HgGeSbBi (R3m) / DFT-PBE / ΔEf: 0.21 eV per atom
ScInN2 (R-3m), (0001) biaxial strain, ε = +2% / MACE-MPA-0 (machine-learned potential) / lowest optical-branch frequency at the BZ center (negative for an imaginary mode): 82.87 cm^-1
YNdO3 (P3m1), at 4 GPa / DFT-PBE / net spin moment: 0.60 μB per atom
PbHfO3 (Amm2), +2.4% biaxial strain in the (100) plane, other dimensions held / DFT-PBEsol / mh* (harmonic average over directions): 0.613 m₀ / E_strain: 15.29 meV atom⁻¹ / mean in-plane normal stress in the tension-positive convention: 6.992 GPa
Ag2PbAsI (P3m1) / DFT-PBE / calculated energy band gap: 0.45 eV
Rb5CuSe3 (P-62m) / PET-OMat-S (machine-learned potential) / average volume per atom: 41.1 Å3/atom
Zn2Ta2O7 (Fd-3m) / RPBE / calculated smallest direct gap: 2.380 eV
Cr6FeNi (Pm-3) / SevenNet-l3i5 (machine-learned potential) / K0: 237 GPa
Li2AgAl (F-43m), cell parameters taken from Li2AgSn / rev-vdW-DF2 / lowest optical-branch frequency at the BZ center (negative for an imaginary mode): 125.6 cm^-1
ilmenite (TiFeO3) / DFT-PBEsol / DOS within ~0.2 eV of EF: 0.406 states/eV per atom / spin polarisation near the Fermi level: -100 % / highest spin moment of any atom: 3.542 μ_B [experiment: ordered moment = 4 μB (for Fe, approximate, neutron diffraction)]
B2 MgAg (Pm-3m), (001) biaxial strain, ε = +3% / EAM (force field) (remark: without LO-TO splitting) / top zone-centre optical mode: 241 cm^-1
LaYTa2O8 (C2) / SevenNet-0 (machine-learned potential) / lowest optical-branch frequency at the BZ center (negative for an imaginary mode): 97.01 cm^-1
h-scandium(III) nitride / DFT-PBE (remark: doubtful) / mean high-frequency relative permittivity: 8.034 / directionally averaged long-wavelength refractive index: 2.834 [experiment: ScN (Fm-3m): electronic permittivity = 8.3 (film, spectroscopic ellipsometry), refractive index = 2.46]
Ag2MnSnS4 (I-42m) / DFT (LDA) / net spin moment: 0.61 μB per atom
MnFeSSe, 2D sheet, uniaxial strain εyy = -2.4%, y in-plane and ⊥ shortest lattice vector / DFT-PBEsol (remark: doubtful) / E_vac − EF: 4.46 eV
zinc-blende MgSe (F-43m) / DFT-PBE / calculated smallest direct gap: 2.534 eV [experiment: band gap = 4.05 eV (zinc blende, 300 K)]
Si3Ge5 (Cm) / LAK / ΔEf: 0.05 eV per atom
CoNiSi (Amm2), cell parameters taken from PtNiSi / DFT-PBEsol / average nearest-neighbor distance: 2.372 Å / mean distance between the Co site and its first-shell neighbors: 2.596 Å
BiInSeTe2, 2D sheet / DFT-r2SCAN (remark: doubtful) / valence band maximum below the vacuum level: 5.86 eV
CrNi3 (R-3m), (0001) biaxial strain, ε = -3.6% / DFT-PBE / net spin moment: 0.31 μB per atom
SnGeSi4O12 (C2), (001) biaxial strain, ε = -2.4% / rigid-ion Morse (force field) / average volume per atom: 13.6 Å3/atom
HgCdS2 (P6_3mc) / PET-OMAD-S (machine-learned potential) / average volume per atom: 25.0 Å3/atom
Nb3MoSe8 (Pmm2), +3% biaxial strain in the (010) plane / rev-vdW-DF2 (remark: doubtful: the k-mesh, or the interpolation on it, may be too coarse) / DOS within ~0.4 eV of EF: 0.631 states/eV per atom
NbMoN2 (P-3m1) / DFT-PBE / DOS within ~0.2 eV of EF: 0.386 states/eV per atom / avg. Fermi velocity vF: 6.126 10⁵ m/s